Simulation summary

DFT (PBEsol) run on Cu₂MgB₂ (space group I4/mmm) finished: cell volume per atom = 10.4 Å^3/atom
r²SCAN+rVV10 run on SnCoBa₂ (space group R3m) finished: ΔE_f = -0.21 eV per atom
PET-OMAD-S (machine-learned potential) run on Ta₃N₅ (space group Cmcm), (010) biaxial strain, ε = +2.25% finished: strain energy per atom = 16.66 meV atom⁻¹, mean biaxial stress (tension positive) = 9.172 GPa
PET-OMat-S+D3(BJ) (machine-learned potential) run on InAlS3 (space group R3m), +2.25% biaxial strain in the (0001) plane finished: cell volume per atom = 22.0 Å^3/atom
DFT (r2SCAN) run on Al₂BeTeSe₃ (space group P1) finished: density = 4.203 g cm⁻³, avg. NN distance r_NN = 2.340 angstrom, a = 5.507 angstrom, b lattice parameter = 5.531 angstrom, cell length c = 6.689 angstrom, avg. distance from Te to its 3 NNs = 2.557 angstrom
TPSS run on CsTl2TaO4 (space group Cm) finished: computed band-gap energy = 3.44 eV
DFT (PBEsol) run on InAl₂PBi₂ (space group P3m1) finished: near-Fermi-level density of states (DOS, window half-width ≈ 0.2 eV) = 0.153 states/eV per atom, VRH shear modulus G = 19.64 GPa, VRH Young's modulus = 51.82 GPa, elastic stiffness coefficient c11 = 73.74 GPa, elastic stiffness coefficient c12 = 35.81 GPa, elastic stiffness coefficient c13 = 29.64 GPa
DFT (PBEsol) run on TiGeSi₂O₈ (space group Immm), (001) biaxial strain, ε = -1.6% finished: cell volume per atom = 8.6 Å^3/atom
DFT (r2SCAN) run on hexagonal Li3P (space group P63/mmc), at 3 GPa (remark: doubtful) finished: a = 4.129 angstrom [measured: Li3P (Na3As type, P63/mmc) at ambient pressure: a = 4.26, c = 7.58 Å]
PET-MAD-S 1.6 (machine-learned potential) run on Be4Si3CN8 (space group C2) finished: VRH shear modulus G = 169.9 GPa, VRH Young's modulus = 412.9 GPa, maximum zone-centre vibrational frequency of the computational cell = 1067 cm⁻¹, Hill-averaged Poisson ratio = 0.215, polycrystalline longitudinal elastic wave velocity v_l = 12.19 km s⁻¹, transverse elastic wave velocity in the polycrystal = 7.348 km s⁻¹
WC run on YTeF (space group P63mc) finished: hole effective mass m_h* harmonically averaged over directions = 0.637 m_e
DFT (r2SCAN) run on Rh₃RuMo₂Si₂ (space group I4mm) finished: cell volume per atom = 13.5 Å^3/atom
DFT (LDA) run on Cd5ZnTe2S2Se2 (space group Cm) (remark: doubtful: it includes the strain energy of another functional's geometry) finished: E_mix (ref. Cd₅ZnS₄Se₂ and Cd₅ZnTe₄Se₂, both Cm) = 22.20 meV atom⁻¹
hybrid DFT (HSE06) run on InBiO₃ (space group Pnma) finished: cell volume per atom = 13.7 Å^3/atom [measured: volume = 13.99 Å³/atom (diffraction)]
DFT (r2SCAN) run on SnCaSr (space group F4̄3m) (remark: doubtful) finished: hole effective mass m_h* harmonically averaged over directions = 0.579 m_e
PET-OMAD-S (machine-learned potential) run on Hf2PdCu3 (space group P4mm) finished: ΔE_f = -0.33 eV per atom